1. W6IrRh (space group Pm-3): MACE-MPA-0 (machine-learned potential) (remark: without LO-TO splitting) highest optical phonon frequency at Γ 146 1/cm
2. FePtNi4 (space group C2/m): EAM (force field) (remark: without LO-TO splitting) highest optical phonon frequency at Γ 301 1/cm
3. MnScCl₅ (space group C2/c, monoclinic): DFT-PBEsol (remark: without LO-TO splitting) highest optical phonon frequency at Γ 340 1/cm
4. Sc₂GeS₄ (space group Fd3̄m, cubic): SevenNet-0 (machine-learned potential) (remark: without LO-TO splitting) highest optical phonon frequency at Γ 303 1/cm
5. MgGa2Te4 (space group I422): SevenNet-l3i5 (machine-learned potential) (remark: without LO-TO splitting) highest optical phonon frequency at Γ 214 1/cm
6. TiPd2Au4 (space group C2/m): PET-MAD-S 1.6 (machine-learned potential) (remark: without LO-TO splitting) highest optical phonon frequency at Γ 208 1/cm
7. NbW₂ZrC₄ (space group C2/m, monoclinic): MACE-MPA-0 (machine-learned potential) (remark: without LO-TO splitting) highest optical phonon frequency at Γ 632 1/cm
8. NiZr₃ (space group Pm3̄n, cubic): EAM (force field) (remark: without LO-TO splitting) highest optical phonon frequency at Γ 335 1/cm
9. CdPb₃S₄ (space group R3̄m, rhombohedral): PET-OMAD-S (machine-learned potential) (remark: without LO-TO splitting) highest optical phonon frequency at Γ 235 1/cm
10. C₂₀H₁₀N₂ (space group P1̄, triclinic): PET-OMAD-S+D3(BJ) (machine-learned potential) (remark: without LO-TO splitting) highest optical phonon frequency at Γ 3121 1/cm
11. Cs2MnI6 (space group Fm-3m): SevenNet-l3i5 (machine-learned potential) (remark: without LO-TO splitting) highest optical phonon frequency at Γ 182 1/cm
12. Lu₆Te₂S (space group C2/m, monoclinic): PET-MAD-S 1.6 (machine-learned potential) (remark: without LO-TO splitting) highest optical phonon frequency at Γ 242 1/cm
13. zirconium dodecaboride (space group Fm3̄m, cubic): PBEsol+D3(BJ)-ATM (remark: without LO-TO splitting) highest optical phonon frequency at Γ 1123 1/cm; vs measured: highest zone-centre phonon = 1090 cm⁻¹ (single crystal, polarised Raman scattering)
14. zinc metavanadate (space group Amm2, orthorhombic): MACE-MPA-0+D3(BJ) (machine-learned potential) (remark: without LO-TO splitting) highest optical phonon frequency at Γ 1021 1/cm; vs measured: ZnV2O6 (C2/m): highest zone-centre phonon = 914 cm⁻¹ (powder, Raman)
15. V2Co3 (space group Cmcm): PET-OMat-S (machine-learned potential) (remark: without LO-TO splitting) highest optical phonon frequency at Γ 283 1/cm
16. germanium carbide (space group P6₃/mmc, hexagonal), -2.4% uniaxial strain along [0001]: vdW-DF2 (remark: without LO-TO splitting) highest optical phonon frequency at Γ 779 1/cm